LaLuO3 (Pnma) | r²SCAN+D3(BJ)-ATM | volume: 15 Å³ per atom
ordered Pb2SnSe0.5S0.5Te2 (C2) | r²SCAN+rVV10 | volume: 31 Å³ per atom
ordered Mg0.75Zn0.25Se0.25Te0.75 (Cm) | DFT-HSE06 | volume: 31 Å³ per atom
Y6MoO12 (R-3) | PET-OMAD-S+D3(BJ) (machine-learned potential) | volume: 13 Å³ per atom
ordered Zr0.5Ti0.25Hf0.25O2 (Imm2) | DFT-r2SCAN | volume: 12 Å³ per atom
WGe2 (I4/mmm), -1% equibiaxial strain in (001) | DFT-HSE06 | volume: 15 Å³ per atom
RbCd2BO3Cl2 (R32) | HISS | volume: 25 Å³ per atom
YNbN2 (P63/mmc), +3% equibiaxial strain in (0001) | DFT-r2SCAN | volume: 13 Å³ per atom
ordered PbS0.25Se0.5Te0.25 (P2/m) | optB88-vdW | volume: 31 Å³ per atom
TaAsP (P4/nmm) | DFT-r2SCAN | volume: 16 Å³ per atom
TiCoAl (I4mm) | EAM (force field) (remark: doubtful: it relaxed to a cell whose proportions differ from the given one's by over 8%) | volume: 15 Å³ per atom
WMnNiAl (F-43m) | DFT-r2SCAN | volume: 13 Å³ per atom
ordered In0.75Al0.25P0.25Sb0.75 (P3m1) | DFT-r2SCAN | volume: 31 Å³ per atom
Li4AuI2Cl (P2/m) | DFT-r2SCAN | volume: 23 Å³ per atom
Zn5S4Te (Imm2) | DFT-PBEsol | volume: 21 Å³ per atom
LiAgPb2Br6 (R3) | MACE-MPA-0 (machine-learned potential) | volume: 32 Å³ per atom
BeCN2 (I-4m2) | DFT-HSE06 | volume: 9 Å³ per atom
CO2 (C2), -2% equibiaxial strain in (001) | DFT-PBEsol | volume: 9 Å³ per atom [experimental value: unstrained CO2 (Pa-3): volume 14.82 Å³/atom (150 K, diffraction)]
Cs2Rb2TlBr5 (C2) | DFT-r2SCAN | volume: 44 Å³ per atom
AlBN2 (P-4m2), -3% uniaxial strain parallel to [100] | PET-OMat-S (machine-learned potential) | volume: 8 Å³ per atom
MgLaScCd (F-43m), -1% uniaxial strain parallel to [100] | SevenNet-0 (machine-learned potential) | volume: 27 Å³ per atom
Rb3AlGa2Bi3H3 (R3) | DFT-PBEsol | volume: 27 Å³ per atom
AuAlSe2 (I-42d) | DFT-r2SCAN | volume: 24 Å³ per atom
Cr3N2 (R-3m), -1.6% uniaxial strain along [1-100] | MACE-MPA-0 (machine-learned potential) | volume: 9 Å³ per atom